* Cu₂VO₅ in Pnnm: r²SCAN+DMFT at 600 K, paramagnetic maximum DMFT instantaneous local moment √⟨m_z²⟩ 0.92 μ_B
* CrTi2O5 in P-1: r²SCAN+DMFT at 600 K, paramagnetic maximum DMFT instantaneous local moment √⟨m_z²⟩ 3.02 μ_B, max. long-lived local moment m_z (DMFT, PM phase) 2.89 μ_B, PM-phase electronic gap within DMFT 1.38 eV
* SrNi₄O₈ in R3̄m: r²SCAN+DMFT at 600 K, paramagnetic maximum DMFT instantaneous local moment √⟨m_z²⟩ 1.84 μ_B, max. long-lived local moment m_z (DMFT, PM phase) 1.80 μ_B
* spinel CoCr2O4 in Fd-3m: PBEsol+DMFT at 600 K, paramagnetic maximum DMFT instantaneous local moment √⟨m_z²⟩ 3.06 μ_B, max. long-lived local moment m_z (DMFT, PM phase) 2.92 μ_B, PM-phase electronic gap within DMFT 2.8 eV [expt.: band gap = 2.5 eV (single crystal, 10 K, optical conductivity onset from reflectivity)]
* lithium nickel oxide in C2/m: r²SCAN+DMFT at 600 K, paramagnetic maximum DMFT instantaneous local moment √⟨m_z²⟩ 1.29 μ_B, max. long-lived local moment m_z (DMFT, PM phase) 0.96 μ_B
* Mg₃VO₄ in P2/c: r²SCAN+DMFT at 600 K, paramagnetic maximum DMFT instantaneous local moment √⟨m_z²⟩ 2.98 μ_B, max. long-lived local moment m_z (DMFT, PM phase) 2.91 μ_B, PM-phase electronic gap within DMFT 3.89 eV
* monoclinic Ba₂CoSi₂O₇: PBEsol+DMFT at 600 K, paramagnetic maximum DMFT instantaneous local moment √⟨m_z²⟩ 2.89 μ_B, max. long-lived local moment m_z (DMFT, PM phase) 2.90 μ_B, PM-phase electronic gap within DMFT 4.83 eV
* Ruddlesden-Popper Ba₂RuO₄: r²SCAN+DMFT at 600 K, paramagnetic maximum DMFT instantaneous local moment √⟨m_z²⟩ 1.80 μ_B, max. long-lived local moment m_z (DMFT, PM phase) 1.10 μ_B, PM-phase electronic gap within DMFT 0.0 eV